First-principles data

When GaMnSc in P4/nmm, no. 129 is calculated with SevenNet-l3i5 (machine-learned potential), the bulk modulus is 87 GPa.
When Nb2WMo in Fm-3m is calculated with HSEsol, the density of states within about 0.2 eV of the Fermi level is 0.506 states/eV per atom and the mean Fermi velocity is 9.242 10⁵ m/s.
We ran vdW-DF-C09 on Y2C electride and found that its density of states within about 0.2 eV of the Fermi level is 0.926 states/eV per atom and its mean Fermi velocity is 2.255 10⁵ m/s.
We ran r²SCAN on PdFe2Ti3 in P4/mmm, no. 123 (+3% biaxial strain in the (001) plane) and found that its strain normal to the (001) plane is -3.314 %.
When perovskite KNiF3 in Pm-3m (-1.5% biaxial strain in the (001) plane) is calculated with r²SCAN, the net magnetic moment is 0.00 μB/atom.
We ran PBEsol on Ni3Hf in Pmmn, no. 59 (remark: without LO-TO splitting) and found that its highest zone-center phonon frequency is 268 cm-1.
We ran r²SCAN on Bi2GeN in P63/mmc and found that its density of states within about 0.2 eV of the Fermi level is 0.382 states/eV per atom.
We ran HSE06 on HfSe2 in Pca21, no. 29 and found that its calculated smallest direct gap is 1.870 eV and its hole mass (harmonic mean over directions) is 0.273 m_e. Experiment gives HfSe2 (1T, P-3m1) a smallest direct gap of 2.02 eV (reflectivity).
We ran r²SCAN+D3(BJ)-ATM on C8H18N2S4 in C2/m and found that its calculated smallest direct gap is 2.292 eV.
We ran MACE-MPA-0+D3(BJ) (machine-learned potential) on AuInGeS4 in I-4 and found that its formation energy is -0.38 eV/atom.
We ran vdW-DF-cx on Au4ScCa3 in P4/mmm, no. 123 (-1.5% biaxial strain in the (001) plane) and found that its density of states within about 0.2 eV of the Fermi level is 0.716 states/eV per atom.
When IrCrTe in Cmcm, no. 63 (at 6 GPa) is calculated with PBEsol+DMFT, the largest lasting moment of a d shell in the paramagnet is 0.224 μB, the largest instantaneous moment of a d shell is 1.989 μB and the mass enhancement of the quasiparticles is 1.232.
We ran r²SCAN+D3(BJ) on CTe2 in Pbcn, no. 60 and found that its volume is 34.9 Å³/atom.
We ran r²SCAN on Pd5Si2 in C2/c and found that its volume is 14.8 Å³/atom.
When In3BN2P2 in P3m1, no. 156 (-3.6% biaxial strain in the (0001) plane) is calculated with HSE06, the calculated band gap is 0.00 eV.
When InCo2Mn in Fm-3m, no. 225 is calculated with OFR2, the density of states within about 0.2 eV of the Fermi level is 0.862 states/eV per atom, the mean Fermi velocity is 2.190 10⁵ m/s, the spin polarisation near the Fermi level is 11.50 % and the largest spin moment on one atom is 3.025 μB.
When SrPtCl6 in R-3m (on the lattice of SrPtBr6) is calculated with HSE06+D3 (remark: doubtful), the hole mass (harmonic mean over directions) is 4.075 m_e.
We ran PBEsol on CaSeO3 in P21/c, no. 14 (+1.5% biaxial strain in the (010) plane) and found that its energy relative to the unstrained cell is 1.790 meV/atom and its mean in-plane stress, positive in tension is 1.612 GPa.
When V2ZrBaO8 in P-3m1, no. 164 is calculated with PBEsol, the calculated smallest direct gap is 2.971 eV.
We ran LDA on ordered Mg0.4Cd0.4Hg0.2Te in Cm, no. 8 and found that its mean electron effective mass is 0.08 m_e.
When NaPbMnH6 in F-43m is calculated with MACE-MPA-0 (machine-learned potential), the shear modulus (Hill average) is 17.14 GPa, the Young's modulus (Hill average) is 43.60 GPa, the elastic constant C11 is 56.01 GPa, the elastic constant C12 is 19.75 GPa, the elastic constant C44 is 16.52 GPa and the Poisson's ratio (Hill average) is 0.272.
When GaPt2Sc in P4/mmm, no. 123 is calculated with HSE06 (remark: doubtful), the mean Fermi velocity is 9.884 10⁵ m/s.
When scheelite-type CaMoO4 in I41/a (+1% biaxial strain in the (001) plane) is calculated with HSE06@PBE, the calculated band gap is 5.22 eV. When unstrained CaMoO4 (tetragonal scheelite, I41/a) is measured, the band gap is 3.79 eV (powder, UV-vis diffuse reflectance).
We ran r²SCAN on InRu4Zr5 in P4/mmm, no. 123 (-2.4% uniaxial strain along [100]) and found that its uniaxial stress, positive in tension is -5.773 GPa.
When beta-oxygen (O) (-2% biaxial strain in the (0001) plane) is calculated with TM, the mean electron effective mass is 2.87 m_e.
When LuCaLiF6 in P3, no. 143 (-0.8% uniaxial strain along [1-100]) is calculated with r²SCAN, the volume is 11.1 Å³/atom.
We ran PBEsol on MoZr2Sb in P4/mmm, no. 123 and found that its volume is 19.7 Å³/atom.
When GaAlZnPtSc4 in R3m, no. 160 is calculated with MVS, the density of states within about 0.2 eV of the Fermi level is 0.434 states/eV per atom.
We ran HSE06 on NiRb2BrCl2I in Amm2, no. 38 (on the lattice of Rb2PdBrCl2I) and found that its mean distance to the nearest neighbour is 2.626 Å and its mean distance from the Ni site to its 4 nearest neighbours is 2.326 Å.
We ran rVV10 on Ta4ReTe10 in Cm (+1% biaxial strain in the (001) plane) and found that its density of states within about 0.4 eV of the Fermi level is 0.553 states/eV per atom, its energy relative to the unstrained cell is 1.338 meV/atom and its mean in-plane stress, positive in tension is 0.792 GPa.
When Ni2CoTa in Amm2, no. 38 is calculated with PBEsol, the volume is 11.7 Å³/atom.
We ran HSE06 on HfBa2STe2Se in Immm, no. 71 (+1.6% biaxial strain in the (010) plane) and found that its longest distance from S to its first shell of neighbours is 2.522 Å and its strain normal to the (010) plane is -0.743 %.